[DFT-r2SCAN] SrPd₂SiAs (I4mm, tetragonal): lowest ω_opt(Γ) (< 0 if imaginary) = 78.35 1/cm
[DFT-r2SCAN] NbTiSi (I4/mmm, tetragonal), lattice fixed to that of HfTiSi (remark: without LO-TO splitting): highest Γ-point phonon frequency = 358 1/cm
[DFT-PBEsol] KNa2TlBrCl3 (Pm), +1.5% biaxial strain in the (001) plane: strain-induced change in total energy = 1.062 meV/atom, average in-plane normal stress (+ tensile, − compressive) = 0.408 GPa
[SCAN] Sr₂AuCu (Fm3̄m, cubic): E_f = -0.42 eV/atom
[GFN1-xTB (tight binding)] Nb₃MoS₈ (R3m, rhombohedral) (remark: doubtful: it relaxed to a cell whose proportions differ from the given one's by over 8%): V/N = 16.2 Å3/atom
[DFT-PBEsol] CrSn2 (P6222) (remark: not the ground state): elastic stiffness constant C13 = 32.73 GPa, elastic stiffness constant C33 = 130.6 GPa, elastic stiffness constant C44 = 27.17 GPa, maximum site-projected spin moment = 2.760 Bohr magnetons, VRH Poisson's ratio = 0.285, longitudinal acoustic velocity (polycrystalline average) = 3.641 km/s
[DFT-HSE06] MoCu₆Zn (P4/mmm, tetragonal): calculated E_g = 0.00 eV
[DFT (LDA)] MgCd₃STe₃ (R3m, rhombohedral): V/N = 30.8 Å3/atom
[PET-OMAD-S (machine-learned potential)] KGeP (R3m, rhombohedral): incompressibility = 36 GPa
[DFT (LDA)] MgPt₂Sn (I4/mmm, tetragonal): elastic stiffness constant C44 = 80.38 GPa
[HISS] ordered In₀.₈Al₀.₂Sb (I4̄m2, tetragonal), +1.5% [110]/[001] shear strain: calculated minimum direct band gap = 1.034 eV, strain-induced change in total energy = 0.847 meV/atom, τ_shear = 0.546 GPa
[HSE12s+SOC] Co₂InGe₂ (P3̄m1, trigonal): density of states within about 0.2 eV of the Fermi energy = 0.245 states/eV per atom
[DFT-PBEsol] CoPdAg₂In (P3m1, trigonal), +1.6% equibiaxial strain in (0001) (remark: without LO-TO splitting): highest Γ-point phonon frequency = 197 1/cm
[OFR2] ordered Ga₀.₂₅Al₀.₇₅N (P4̄m2, tetragonal), -3.6% equibiaxial strain in (001): calculated E_g = 3.09 eV; vs measured: Ga0.25Al0.75N (alloy, wurtzite, P63mc): band gap = 5.25 eV (film, 300 K, deep-UV photoluminescence)
[DFT-r2SCAN] ZrTi₃Ag₂Cu₂ (I4mm, tetragonal): volumetric mass density = 7.352 g/cm³, average nearest-neighbor distance = 2.706 Å, cell length a = 4.554 Å, c-axis lattice parameter = 12.58 Å, average distance between Ti and its 14 nearest neighbours = 2.965 Å, average distance between Zr and its 14 nearest neighbours = 3.010 Å
[DFT-HSE06] NaAgF₂ (P6₃/mmc, hexagonal): calculated minimum direct band gap = 3.796 eV
[r2SCAN+rVV10] AgSnGaF₆ (P3, trigonal): Hill-averaged shear modulus G_H = 15.82 GPa, Young's modulus (Voigt–Reuss–Hill average) = 41.97 GPa, elastic stiffness constant C11 = 85.46 GPa, elastic stiffness constant C12 = 50.53 GPa, elastic stiffness constant C13 = 20.48 GPa
[DFT-r2SCAN] SnPb₃Ge₈ (Cm, monoclinic): density of states within about 0.4 eV of the Fermi energy = 0.208 states/eV per atom, Hill-averaged shear modulus G_H = 20.49 GPa, Young's modulus (Voigt–Reuss–Hill average) = 54.09 GPa, frequency of the highest optical mode at Γ in the computed cell = 272.0 1/cm, VRH Poisson's ratio = 0.320, longitudinal acoustic velocity (polycrystalline average) = 3.441 km/s
[DFT-PBEsol] Cd₄SbAsBr₂ (I4̄, tetragonal): V/N = 32.2 Å3/atom
[DFT-r2SCAN] Be₂Zn₂Te₃Se (Pm, monoclinic): E_f = -0.56 eV/atom
[DFT (LDA)] BaCa₂Sb₂ (P3̄m1, trigonal): lowest ω_opt(Γ) (< 0 if imaginary) = 73.30 1/cm
[HSE12] MgZnSSe (Pmm2), +1% biaxial strain in the (001) plane: calculated E_g = 3.50 eV
[DFT-r2SCAN] CsYTe₂ (R3m, rhombohedral): hole effective mass (harmonic mean over directions) = 0.441 mₑ
[DD-RSH-CAM] SrCd₂F₆ (P3̄1m, trigonal): calculated E_g = 10.24 eV
[DFT-HSE06] Cd₂ZnSeS₂ (Cmc2₁, orthorhombic): E_f = -0.83 eV/atom
[SevenNet-l3i5 (machine-learned potential)] Sc3CoAl3Ge2 (P-62m): elastic stiffness constant C44 = 53.24 GPa, VRH Poisson's ratio = 0.309, longitudinal acoustic velocity (polycrystalline average) = 6.019 km/s, isotropic aggregate V_S = 3.162 km/s, Debye temperature Θ_D from the average sound velocity = 409.1 K
[r2SCAN+D3(BJ)] V₄Se₄Br₃Cl (Cm, monoclinic): V/N = 22.6 Å3/atom
[DFT-PBEsol] In₆N₅As (P31m, trigonal): E_f = 0.04 eV/atom
[PBEsol+DMFT] Co₂AlGe (P4/mmm, tetragonal): long-time d-shell moment in the paramagnet (maximum over sites) = 0.327 Bohr magnetons, largest instantaneous d-shell moment m_inst = 1.345 Bohr magnetons, quasiparticle mass enhancement = 1.631
[DFT-PBEsol] SrHOI (P6₃mc, hexagonal), -2% equibiaxial strain in (0001): static dielectric constant ε_0 = 7.4
[DFT-HSE06] ordered Hf₀.₇₅Ti₀.₂₅C (I4/mmm, tetragonal): density of states within about 0.2 eV of the Fermi energy = 0.096 states/eV per atom
[HSE12s] Mg₂Sc₂Cu₃Zn (P4̄m2, tetragonal): calculated E_g = 0.00 eV